First-principles data

1. titanium tantalum nitride (TiTaN2) (P-6m2): MACE-MPA-0 (machine-learned potential) isotropic shear modulus μ (Hill approximation) 176.0 GPa, Hill Young's modulus EH 438.3 GPa, elastic modulus C11 624.0 GPa, elastic modulus C12 208.8 GPa, elastic modulus C13 133.0 GPa, elastic modulus C33 439.5 GPa
2. TiMoS4 (P-6m2), -3% biaxial strain in the (0001) plane: PBE+D3(BJ) unit-cell parameter a 3.122 Å, c-axis length 11.98 Å, crystallographic density Dx 4.469 g/cm3, average nearest-neighbor distance 2.386 Å, minimum distance from Mo to its nearest neighbors 2.392 Å, longest center-to-vertex distance in the Mo coordination polyhedron 2.392 Å
3. indium gold oxide (InAuO) (Cmme), P = 1.5 GPa: DFT (PBE) longest center-to-vertex distance in the In coordination polyhedron 2.366 Å, relative volume change -3.876 %
4. magnesium tin zinc oxide (Mg3SnZn2O6) (Cm): DFT (PBEsol) theoretical minimum vertical band gap 1.636 eV
5. rutile HfO2: PET-OMAD-S (machine-learned potential) volume per atom 12.4 A^3/atom; vs lab value: HfO2 (P21/c): volume 11.53 Å³/atom (diffraction)
6. cubic perovskite SrFeO3: vdW-DF-C09 density of electronic states g(E) within roughly 0.2 eV on either side of the Fermi level 0.221 states/eV per atom, electron spin polarization in an energy window around EF -29.44 %, max. atomic spin moment ms 2.810 Bohr magnetons; vs lab value: ordered moment 2.7 μB (cubic perovskite, for Fe, spiral order, near-stoichiometric oxygen)
7. platinum nickel silicide (PtNi3Si4) (Pm), (001) in-plane biaxial strain of +1.5%: RPBE density of electronic states g(E) within roughly 0.2 eV on either side of the Fermi level 0.259 states/eV per atom
8. CaIrO3-type Ga2O3 (Cmcm): DFT (PBE) theoretical bandgap energy 1.46 eV; vs lab value: Ga2O3 (C2/m): band gap 4.8 eV (approximate)
9. In4N3Sb (Pmm2): DFT-LDA (remark: doubtful) density of electronic states g(E) within roughly 0.2 eV on either side of the Fermi level 0.163 states/eV per atom
10. ZrTi2Si2Ge (Cmmm), P = 10 GPa: r2SCAN+rVV10 density of electronic states g(E) within roughly 0.2 eV on either side of the Fermi level 0.470 states/eV per atom
11. Ga2S2Te (I4/mmm): PET-MAD-S 1.6 (machine-learned potential) min. optical phonon freq. at Γ (imag. as negative) 46.24 cm-1
12. NbReS2Se2 (P3m1): rev-vdW-DF2 crystallographic density Dx 7.057 g/cm3, average nearest-neighbor distance 2.490 Å, unit-cell parameter a 3.345 Å, c-axis length 24.34 Å, ⟨dNN⟩ (Re site, 6-fold coordination) 2.497 Å
13. Zn3SeTe2 (P3m1): mBJ electron band mass 0.21 m_0
14. TaSiC2 (P6_3mc), P = 12 GPa: PET-OMat-S (machine-learned potential) volume per atom 11.7 A^3/atom
15. WMoS2Te2 (P-6m2): optB88-vdW (remark: without LO-TO splitting) top zone-centre optical mode 410 cm-1
16. GeSb2Te4 (R-3m), +2.4% biaxial (0001) strain at constant perpendicular cell length: DFT (PBEsol) average nearest-neighbor distance 3.018 Å, minimum distance from Sb to its nearest neighbors 3.044 Å, longest center-to-vertex distance in the Sb coordination polyhedron 3.203 Å